DFT results

Compound; Symmetry; Case; Functional; Remark; Result; measured
Sr2ZnO3; Immm; -; HSE12s; -; theoretical band gap 2.60 eV; -
monoclinic CdHg₅Se₂Te₄; C2, no. 5; -; GGA-PBEsol; -; bulk modulus 45 GPa; -
Rb2PdF3Cl; Amm2; -; GGA-PBEsol; -; elastic Debye temperature 189.3 K; -
tetragonal cobalt aluminum carbide Co₈Al₃C; P422, no. 89; -; BEEF-vdW; -; "density of states within about 0.4 eV of the Fermi level 1.091 states/eV per atom; spin polarisation near the Fermi level -62.89 %; largest spin moment on one atom 1.221 μB"; -
TaAgCu2; P4/mmm; -; HSE06; -; "density of states within about 0.2 eV of the Fermi level 0.575 states/eV per atom; mean Fermi velocity 5.108 10⁵ m/s"; -
cubic intermetallic Hf₂ZnGa; Fm-3m, no. 225; -; r2SCAN+SOC; -; "density of states within about 0.2 eV of the Fermi level 0.768 states/eV per atom; mean Fermi velocity 3.875 10⁵ m/s"; -
CsTlSiCl5Br; Imm2; on the lattice of CsTlGeCl5Br; r2SCAN+SOC; -; theoretical band gap 3.18 eV; -
monoclinic ordered Zn₀.₇₅Cd₀.₂₅S₀.₂₅Se₀.₂₅Te₀.₅; Cm, no. 8; -; GGA-PBEsol; -; mean electron mass 0.09 m_e; -
tetragonal intermetallic LiZn₂GaAl; I-4m2, no. 119; -; r2SCAN+SOC; -; density of states within about 0.2 eV of the Fermi level 0.363 states/eV per atom; -
monoclinic GeClBr; C2/m, no. 12; at 4 GPa; r2SCAN+rVV10; -; theoretical band gap 2.39 eV; -
hexagonal intermetallic Y₃Ir₂CuAl₃; P-62m, no. 189; on the lattice of Y3Ni2CuAl3; r2SCAN+rVV10; -; density of states within about 0.2 eV of the Fermi level 0.484 states/eV per atom; -
cubic intermetallic ScNi₄Cu; F-43m, no. 216; at 4 GPa; r²SCAN; -; "lattice constant a 6.597 Å; density 7.943 g/cm³; mean distance to the nearest neighbour 2.457 Å; shortest distance from Ni to its first shell of neighbours 2.318 Å; longest distance from Ni to its first shell of neighbours 2.346 Å; change in volume -2.159 %"; -
triclinic BaLaZnNbO₆; P1, no. 1; -; HSE06; doubtful; mean electron mass 1.66 m_e; -
cubic intermetallic RhMn; Pm-3m, no. 221; -; r2SCAN+SOC; -; "density of states within about 0.2 eV of the Fermi level 0.854 states/eV per atom; largest spin moment on one atom 3.718 μB; largest orbital moment on one atom, in size 0.017 μB"; RhMn (tetragonal CuAu (L1_0) type, P4/mmm): ordered moment = 2.3 μB (for Mn, 77 K, neutron diffraction)
LiH; R3m; -; PET-MAD-S 1.6 (machine-learned potential); -; volume 8.1 Å³/atom; LiH (Fm-3m): volume = 8.45 Å³/atom (diffraction)
orthorhombic intermetallic Ca₂Rh₂Hg; Immm, no. 71; -; HSE06; -; lowest optical phonon at the zone centre (negative if imaginary) 79.83 cm⁻¹; -
monoclinic Ba₄PC; P2/m, no. 10; -; BEEF-vdW; -; density of states within about 0.2 eV of the Fermi level 0.782 states/eV per atom; -
Sn2Se3S; C2; -; HSE12s; -; theoretical band gap 2.38 eV; -
cubic Ag₃PS₄ (silver orthothiophosphate); P-43m, no. 215; +0.5% biaxial strain in the (111) plane; SOGGA11; -; volume 24.7 Å³/atom; unstrained Ag3PS4 (Pmn21): volume = 21.32 Å³/atom (diffraction)
hexagonal intermetallic Zr₃Rh₂In₃; P-62m, no. 189; -; GGA-PBEsol; without LO-TO splitting; top optical phonon 193 cm-1; -
BaAgSn3; I4mm; on the lattice of BaCuSn3; AM05; -; density of states within about 0.2 eV of the Fermi level 0.235 states/eV per atom; -
rhombohedral lithium strontium arsenide Li₄SrAs₂; R-3m, no. 166; -; M11; -; theoretical band gap 5.67 eV; -
rhombohedral Pb₄ZnS₄Se; R3m, no. 160; -; HSE06; -; volume 25.4 Å³/atom; -
tetragonal intermetallic NbRhPtAg; I-4m2, no. 119; -; GGA-PBEsol; -; "elastic constant C13 199.5 GPa; elastic constant C33 349.3 GPa; elastic constant C44 127.1 GPa; Drude plasma energy (mean over directions) 4.935 eV; Drude plasma energy (in the basal plane) 4.525 eV; Drude plasma energy (along c) 5.666 eV"; -